## AlBNP (#12)
r2SCAN+rVV10 results
minimum distance from Al to its nearest neighbors: 1.876 angstrom
largest Al–ligand distance in the first coordination shell: 2.087 angstrom

## CdZr3Se (#63)
HSE06 results
formation enthalpy: -0.6 eV atom⁻¹

## wurtzite indium monophosphide, shear strain of +1.5% between the [0001] and [1-100] directions
HSE06 results
calculated Eg (direct): 1.457 eV
orientationally averaged effective hole mass (harmonic average): 0.222 mₑ
E_strain: 0.537 meV/atom
shear component of the stress tensor: 0.445 GPa
lab value: InP (P63mc): band gap 1.42 eV (nanostructure, 300 K, photoluminescence), hole mass 0.81 m_e (nanostructure, along c, magneto-photoluminescence up to 29 T)

## HgZnSSe (P63mc)
r2SCAN results
orientationally averaged effective hole mass (harmonic average): 0.197 mₑ
median of the optical transition energies: 4.674 eV